Calculated properties

At the Stillinger-Weber (force field) level, the cadmium mercury sulfide Cd2HgS3 (P3m1, #156) shows an elastic stiffness c44 of 32.01 GPa, a ν (Hill average) of 0.266, a polycrystalline longitudinal elastic wave velocity vl of 4.366 km s⁻¹, a S-wave velocity of the polycrystalline material of 2.464 km s⁻¹ and an elastic-constant Debye temperature TD of 279.3 K.
At the hybrid DFT (HSE06) level, MgZn5Se2Te4 (P3m1, #156) shows a V/N of 27.7 Å³/atom.
At the DFT (LDA) level, Co3Pd intermetallic (Pmmn, #59) shows a net magnetization of 1.36 μB per atom.
According to HSE06+BSE, KAlSiO4 (I-4, #82) (biaxial ε∥ = -1%, (001) plane) has a binding energy of the first direct exciton of 1.112 eV, an optical reflectivity at a wavelength of 589 nm of 5.357 % and a 589 nm refractive index of 1.602. Measurements on unstrained KAlSiO4 (amorphous) find a refractive index of 1.508 (at 589 nm).
At the hybrid DFT (HSE06) level, the hafnium tin tungsten oxide HfSnW2O10 (Cm, #8) (using the HfVW2O10 cell parameters) shows a calculated energy band gap of 1.62 eV.
According to r²SCAN+D4, the cesium mercury selenide Cs2HgSe2 (C2/m, #12) has a mh* (harmonic average over directions) of 1.027 m_0.
According to DFT-PBEsol, α-niobium(IV) oxide (I41/a, #88) has a mh* (harmonic average over directions) of 2.048 m_0.
At the DFT (LDA) level, the palladium selenide Pd6Se (R-3m, #166) shows an electronic density of states near the Fermi level (within about 0.2 eV) of 0.808 states/eV per atom.
According to r²SCAN+rVV10, CuAu-type NiPt (strained +3% in shear between [001] and [100]) has a net magnetization of 0.63 μB per atom. In the lab, unstrained Ni0.5Pt0.5 (alloy, Fm-3m) shows a saturation moment per atom of 0.22 μB (average moment per atom).
At the r²SCAN+D3(BJ) level, C4Cl6 (C2/m) (at 6 GPa) shows a V/N of 17.1 Å³/atom.
At the PET-OMAD-S (machine-learned potential) level, MgGa2GeN4 (Pmm2, #25) shows a G_VRH of 86.82 GPa, a Young's modulus (Voigt–Reuss–Hill average) of 220.3 GPa, a ν (Hill average) of 0.269, a polycrystalline longitudinal elastic wave velocity vl of 7.260 km s⁻¹, a S-wave velocity of the polycrystalline material of 4.084 km s⁻¹ and an elastic-constant Debye temperature TD of 596.6 K.
At the DFT-PBEsol level, the strontium iron selenide SrFe2Se4 (I4/m, #87) shows a net magnetization of 0.15 μB per atom.
At the PET-OMAD-S (machine-learned potential) level, the silver lithium tungsten oxide AgLiWO4 (C2, #5) (ordered variant in I-4) shows a V/N of 15.5 Å³/atom.
At the DFT (LDA) level, the magnesium lead zinc telluride MgPb2Zn3Te6 (Pmm2, #25) shows a mh* (harmonic average over directions) of 0.431 m_0.
At the r²SCAN+D3(BJ) level, C7H11NO5 (P-1, #2) (+1% uniaxial deformation along [010]) shows a total energy per atom referenced to zero strain of 0.033 meV per atom and a uniaxial stress (+ tensile, − compressive) of 0.124 GPa.
According to DFT-PBEsol, K2FeFCl4 (P4/mmm, #123) (remark: not the ground state; doubtful: the gap is so narrow that the bands may be inverted) has a CBM effective mass of 2.58 m_0.
At the DFT (r2SCAN) level, the calcium zinc telluride Ca4ZnTe5 (R-3m, #166) shows a V/N of 30.8 Å³/atom.
At the GW (G₀W₀@r²SCAN) level, Mg8Te3Se5 (Cm) shows a calculated energy band gap of 3.25 eV.
At the MACE-MPA-0 (machine-learned potential) level, ScCdIn2 (P4/mmm) shows a formation energy of -0.31 eV per atom.
According to PET-OMat-S (machine-learned potential), Sr5Se2S2Te (Immm, #71) (remark: without LO-TO splitting) has an ω_max(Γ) of 222 1/cm.
At the SevenNet-l3i5+D3(BJ) (machine-learned potential) level, Li2Bi2O2SSe (P4mm, #99) shows a formation energy of -1.20 eV per atom.
According to DFT (r2SCAN), ZnHg4S2Se3 (Imm2, #44) has a theoretical density of 7.247 g/cm³, an average nearest-neighbor distance of 2.564 Å, a unit-cell parameter a of 4.215 Å, a cell parameter along the b axis of 4.217 Å, a c of 30.14 Å and a ⟨d⟩ from the Zn site to its 4 NNs of 2.482 Å.
At the DFT-PBEsol level, the thallium silver hydride Tl3AgH4 (Imm2, #44) (using the Cs3AgH4 cell parameters) shows a CBM effective mass of 0.52 m_0.
According to DFT (LDA), the sodium lutetium chloride Na3LuCl6 (R-3, #148) has a calculated direct band gap of 5.266 eV.